According to DFT-PBEsol, YTaO₄ (yttrium tantalate) (I-4m2) has a V/N of 14.6 Å^3/atom. Measurements on YTaO4 (P2/c) find a volume of 12.21 Å³/atom (diffraction).